Calculated properties

Compound & Space group & observed & Method & Formation energy [eV per atom] \\
\hline
Al$_2$Pt$_2$La & I4/mmm & - & DFT-r2SCAN & -1.21 \\
CuLiAs & P4/nmm & - & DFT-r2SCAN & -0.44 \\
mercury peroxide (HgO$_2$) & C2/m & - & optB86b-vdW & -0.03 \\
PbPd$_3$CsSe$_2$ & R$\bar{3}$m & - & DFT-r2SCAN & -0.57 \\
In(SH)S & P3m1 & - & DFT-r2SCAN & -0.49 \\
lutetium oxychloride (LuOCl) & P4/nmm & LuOCl (R-3m): formation enthalpy -987.3 kJ/mol, or -3.411 eV/atom (solution calorimetry in 1.000 N HCl) & DFT-HSE06 & -3.14 \\
Heusler InAg$_2$Dy & - & - & DFT-r2SCAN & -0.42 \\
MgNaSb & P4/nmm & - & r2SCAN+rVV10 & -0.64 \\
RuYAsO & P4/nmm & - & DFT-r2SCAN & -2.06 \\
ZrNSe & P$\bar{3}$m1 & - & DFT-r2SCAN & -1.38 \\
KSn2 & P-3m1 & - & DFT-r2SCAN & -0.22 \\
Ba2SrAsN & Cmcm & - & DFT-HSE06 & -0.86 \\